DFT results

| Formula | Space group | System | Functional | Remark | Volume [A^3/atom] | expt. |
|---|---|---|---|---|---|---|
| NiAs-type scandium monotelluride | P6₃/mmc | -1% biaxial strain in the (10-10) plane | SevenNet-0 (machine-learned potential) | - | 25.4 | - |
| TaNO | C2/m | -1.6% biaxial strain in the (100) plane | MACE-MPA-0 (machine-learned potential) | - | 13.6 | unstrained TaNO (C2/m): volume = 13.51 Å³/atom (diffraction) |
| LaFeIrSn2 | I-4m2 | - | MACE-MPA-0 (machine-learned potential) | not the ground state | 21.9 | - |
| tetragonal Zr₃GeO₈ | I-42m | - | r2SCAN | - | 11.0 | volume = 10.91 Å³/atom (diffraction) |
| BiSF | P3m1 | - | PET-MAD-S 1.6+D3(BJ) (machine-learned potential) | - | 20.4 | - |
| cubic PrAg₇O₁₂ | Im-3 | +1.5% uniaxial strain along [110] | r2SCAN | - | 12.1 | - |
| tetragonal Zr₂WAg | P4/mmm | - | LDA | - | 18.5 | - |
| tetragonal Cs₂AuH₅ | I4mm | -3% biaxial strain in the (001) plane | r2SCAN | - | 22.5 | - |
| monoclinic C₂₀H₁₄N₂S₆ | P2₁/c | at 3 GPa | r²SCAN+D3(BJ)-ATM | doubtful: the cell isn't fully relaxed | 10.2 | C20H14N2S6 (P21/c) at ambient pressure: volume = 12.11 Å³/atom (271 K, diffraction) |
| CuCN | R3m | - | rev-vdW-DF2 | - | 16.4 | - |
| triclinic C₄H₁₀O | P1 | - | LDA | - | 6.6 | volume = 7.99 Å³/atom (110 K, diffraction) |
| Ir2PtNi | I-4m2 | - | PBEsol | - | 13.4 | - |
| trigonal NbTi₂Si₂C₅ | P3m1 | - | PBEsol | - | 12.1 | - |
| trigonal ordered CdS₀.₂₅Te₀.₇₅ | P3m1 | - | HSE06 | - | 32.8 | - |
| rhombohedral Ca₄N₂HBr | R-3m | - | PBEsol | - | 17.7 | - |
| tetragonal Cu₃VO₄ (copper(I) vanadate) | I-42m | - | r2SCAN | - | 11.5 | - |
| orthorhombic ordered Ba₀.₅Sr₀.₅ZrO₃ | Amm2 | - | SCAN | - | 14.5 | - |
| monoclinic SbSe₂ | C2 | - | HSE06+D3 | - | 27.5 | - |
| C10H4N2S2 | P-1 | - | r²SCAN+D3(BJ) | - | 12.3 | volume = 12.78 Å³/atom (173 K, diffraction) |
| trigonal CoGe₄ | P3₁21 | - | PBEsol | - | 15.9 | - |
| monoclinic Sc₂InAuSe₄ | P2/m | - | PET-MAD-S 1.6 (machine-learned potential) | - | 24.1 | - |
| triclinic C₄Cl₄S₃ | P-1 | - | LDA | - | 18.1 | volume = 21.18 Å³/atom (180 K, diffraction) |
| tetragonal Au₄Sn | I4/m | - | PET-OMAD-S (machine-learned potential) | - | 18.1 | - |
| tetragonal Co₈Ni | I4/mmm | - | r²SCAN+rVV10 | - | 10.7 | - |
| tetragonal Ba₂TaGeO₆ | P4/mmm | - | MS-PBEl | - | 14.0 | - |
| rhombohedral NaBrF₂ | R-3m | at 10 GPa | PET-MAD-S 1.6 (machine-learned potential) | - | 14.6 | - |
| tetragonal PtTeO | P4/mmm | - | r2SCAN | - | 17.4 | - |
| orthorhombic ordered Sn₀.₂₅Ge₀.₇₅Se | Pmmm | - | PET-OMAD-S (machine-learned potential) | - | 22.7 | - |
| tetragonal IrNi | I4₁/amd | - | HISS | - | 12.1 | - |
| trigonal TeAsI | P3m1 | - | HSE06+D3 | - | 31.7 | - |
| tetragonal Mg₃Lu₄Al | P4/mmm | +1.2% biaxial strain in the (001) plane | r2SCAN | - | 24.7 | - |
| orthorhombic ordered YSc₀.₅Ga₀.₅N₂ | Pmm2 | - | PBEsol | - | 12.4 | - |